Computed values

Formula & Space group & Method & Intrinsic resistivity at 300 K [μΩ cm] & experimental value \\
\hline
Al$_{2}$PdLi & #225 & PBEsol & 5.8 & - \\
Sc2AsCl2 & P-3m1 & r2SCAN & 32.3 & - \\
InPd$_{2}$Li & #139 & PBEsol & 4.4 & - \\
MoP2 & C2/m & PBEsol & 44.0 & MoP2 (orthorhombic Cmc21): resistivity 25.78 μΩ cm (single crystal, 300 K, four-probe resistivity) \\
PdMgSr & #189 & PBEsol & 12.8 & - \\
fluorite-type Ga$_{2}$Pt & - & r2SCAN & 10.9 & resistivity 19.05 μΩ cm (single crystal, 293 K, four-probe) \\
Pt$_{5}$La & #191 & r2SCAN & 22.4 & - \\
ZnThGe & #194 & r2SCAN & 23.9 & - \\
KPb2 & P63/mmc & r2SCAN & 51.0 & - \\
BiIn & #129 & r2SCAN & 48.0 & resistivity 100 μΩ cm \\
Al$_{2}$YC$_{2}$ & #164 & r2SCAN & 16.6 & - \\
Rh$_{2}$SrP$_{2}$ & #139 & PBEsol & 34.0 & - \\